Within AM05, Cu3Au-type Pt<sub>3</sub>Mn (under biaxial strain of +2% in the (111) plane) is found to have a magnetic moment of 1.06 μ_B/atom. Experimentally, unstrained Pt3Mn (Cu3Au type, Pm-3m) has a saturation moment per atom of 1.03 μB (77 K).

Within PET-OMAD-S (machine-learned potential), Hf3TiO8 (space group P-43m) (remark: without LO-TO splitting) is found to have a top zone-centre optical mode of 731 1/cm.

tetragonal GaAgBaGe<sub>2</sub> (space group I-4m2, No. 119) was studied in PET-MAD-S 1.6 (machine-learned potential), where its softest optical mode frequency at q = 0 (negative if unstable) equals 25.27 1/cm.

Within HSE06, rhombohedral Au (space group R-3m, No. 166) is found to have a theoretical bandgap energy of 0.00 eV. In experiments on Au (Fm-3m), the band gap is 0 eV (a metal, no gap).

cubic ZnPt<sub>6</sub>Sb (space group Fm-3m, No. 225) was studied in PET-OMat-S (machine-learned potential), where its formation energy from the elements equals -0.29 eV per atom.

YPt5Al2 (space group I4/mmm) was studied in HSE06, where its second-order elastic constant C<sub>33</sub> equals 270.4 GPa, its second-order elastic constant C<sub>44</sub> equals 93.30 GPa, its ν<sub>H</sub> equals 0.315, its longitudinal wave speed c<sub>L</sub> in a polycrystal equals 4.476 km s⁻¹, its shear sound speed (polycrystalline) equals 2.328 km s⁻¹ and its Debye characteristic temperature from elastic data equals 309.8 K.

tetragonal Mo<sub>3</sub>ZrGe<sub>2</sub> (space group I4mm, No. 107) was studied in PBEsol, where its atomic volume equals 16.5 Å³/atom.

Within HSE06, Ca2ZrGeN4 (space group P2/m) (at 4 GPa) is found to have an atomic volume of 12.1 Å³/atom.

Within LDA, tetragonal AlCoGe (space group P4/nmm, No. 129) (under biaxial strain of +1% in the (110) plane) is found to have an electronic density of states near the Fermi level (within about 0.2 eV) of 0.546 states/eV per atom, a spin polarization near E<sub>F</sub> of 9.75 % and a maximum local spin moment of 0.378 μ_B.

monoclinic Al<sub>6</sub>Ag (space group C2/m, No. 12) (with the lattice vectors of CuAl<sub>6</sub>) was studied in r2SCAN, where its average nearest-neighbor distance equals 2.749 Å and its average distance from the Ag site to its 12 nearest neighbors equals 2.787 Å.

tetragonal BaNaSF (space group P4/nmm, No. 129) was studied in r2SCAN+D3(BJ), where its ε(0) equals 10.2.

tetragonal AlPd<sub>2</sub>Nb (space group P4/mmm, No. 123) (at p = 2 GPa) was studied in r2SCAN, where its unit-cell parameter a equals 2.853 Å, its lattice constant c equals 7.335 Å, its density equals 9.254 g cm⁻³, its average nearest-neighbor distance equals 2.645 Å, its smallest first-neighbour distance of aluminum equals 2.576 Å and its d<sub>max</sub> from Al to its first coordination shell equals 2.853 Å.

Within PBEsol+U, trigonal FeCa<sub>2</sub>O<sub>3</sub> (space group P-3m1, No. 164) is found to have a maximum local spin moment of 3.698 μ_B.

tetragonal SnPt<sub>2</sub>ZnSr (space group I-4m2, No. 119) was studied in PET-MAD-S 1.6 (machine-learned potential), where its formation energy from the elements equals -0.79 eV per atom.

Within r2SCAN, Mg5O2Te3 (space group I-4m2) is found to have a formation energy from the elements of -1.54 eV per atom.

tetragonal ordered LiSn<sub>0.5</sub>Ge<sub>0.5</sub>S<sub>2</sub> (space group I-42m, No. 121) was studied in PBEsol, where its density equals 3.511 g cm⁻³, its average nearest-neighbor distance equals 2.371 Å, its unit-cell parameter a equals 6.480 Å, its lattice constant c equals 7.512 Å and its average distance from the Sn site to its 8 nearest neighbors equals 3.061 Å.

tetragonal AuPdTi (space group I4mm, No. 107) (under biaxial strain of -1.5% in the (110) plane) was studied in SCAN, where its atomic volume equals 15.4 Å³/atom.

Within MACE-MPA-0+D3(BJ) (machine-learned potential), trigonal ZnBaO<sub>2</sub> (space group P3<sub>1</sub>21, No. 152) (-1.2% [0001] uniaxial strain) is found to have an atomic volume of 17.2 Å³/atom. Measurements on unstrained ZnBaO2 (P3121) find a volume of 16.84 Å³/atom (diffraction).

Within HSEsol, LiInS2 (space group Pmn21) is found to have a theoretical direct band gap of 2.155 eV. As measured, LiInS2 (Pna21) has a band gap of 3.56 eV (298 K).

Within HLE16, Rb3YI6 (space group R-3) is found to have an orientationally averaged electronic relative permittivity ε<sub>r</sub>,∞ of 2.525, a directionally averaged long-wavelength refractive index of 1.589 and a n<sub>e</sub> − n<sub>o</sub> of 0.022.

Mg2Cd2S3Se (space group P3m1) was studied in HSE06, where its theoretical direct band gap equals 2.346 eV.

Within SevenNet-0 (machine-learned potential), hexagonal Al<sub>5</sub>NiY<sub>3</sub> (space group P-62m, No. 189) (remark: without LO-TO splitting) is found to have a top zone-centre optical mode of 288 1/cm.

tetragonal CuPt<sub>2</sub>W (space group P4/mmm, No. 123) was studied in PBEsol, where its second-order elastic constant C<sub>13</sub> equals 204.7 GPa, its second-order elastic constant C<sub>33</sub> equals 334.2 GPa, its second-order elastic constant C<sub>44</sub> equals 146.0 GPa, its ν<sub>H</sub> equals 0.298, its longitudinal wave speed c<sub>L</sub> in a polycrystal equals 4.733 km s⁻¹ and its shear sound speed (polycrystalline) equals 2.538 km s⁻¹.

Within PBEsol, trigonal V<sub>2</sub>TaN<sub>3</sub> (space group P31m, No. 157) is found to have an electronic density of states near the Fermi level (within about 0.4 eV) of 0.522 states/eV per atom, a modulus of rigidity (Hill average) of 60.15 GPa, an E<sub>Hill</sub> of 167.1 GPa, a second-order elastic constant C<sub>11</sub> of 311.3 GPa, a second-order elastic constant C<sub>12</sub> of 177.7 GPa and a second-order elastic constant C<sub>13</sub> of 207.7 GPa.

Within r2SCAN, trigonal ThNa<sub>2</sub>As<sub>2</sub> (space group P-3m1, No. 164) (with the lattice vectors of Na<sub>2</sub>ThP<sub>2</sub>) is found to have an average nearest-neighbor distance of 2.860 Å and an average distance from the As site to its 7 nearest neighbors of 2.915 Å.

α-ThSi2-type LaSi<sub>2</sub> was studied in LDA, where its electronic density of states near the Fermi level (within about 0.2 eV) equals 0.468 states/eV per atom.

Within vdW-DF3-opt2, monoclinic ordered CuGaSe<sub>1.5</sub>Te<sub>0.5</sub> (space group C2, No. 5) (applied [100]–[010] shear of +3.6%) (remark: doubtful: the gap is so narrow that the bands may be crossed or inverted) is found to have a theoretical direct band gap of 0.045 eV.

Within SOGGA, rhombohedral ordered Ga<sub>0.5</sub>Al<sub>0.5</sub>P (space group R-3m, No. 166) (under biaxial strain of +2% in the (0001) plane) is found to have an atomic volume of 21.1 Å³/atom.

monoclinic ordered FrK<sub>2</sub>I<sub>2</sub>Br<sub>0.5</sub>Cl<sub>0.5</sub> (space group Cm, No. 8) was studied in HSE06 (remark: doubtful: it includes the strain energy of another functional's geometry), where its formation energy referenced to the Cm phases of FrK<sub>2</sub>I<sub>2</sub>Br and FrK<sub>2</sub>I<sub>2</sub>Cl equals 1.140 meV atom⁻¹.

trigonal InCdCrF<sub>6</sub> (space group P312, No. 149) was studied in HSE06, where its electron band mass equals 1.43 m₀.

Within GFN1-xTB (tight binding), tetragonal Ag<sub>3</sub>LiI<sub>4</sub> (space group I-42m, No. 121) (under biaxial strain of +3% in the (001) plane) is found to have an energy relative to the unstrained structure of 5.206 meV atom⁻¹ and an avg. in-plane stress (+ = tension) of 0.827 GPa.

Within HSE06, Cu is found to have an atomic volume of 11.9 Å³/atom. When it is measured, the volume is 11.58 Å³/atom (diffraction).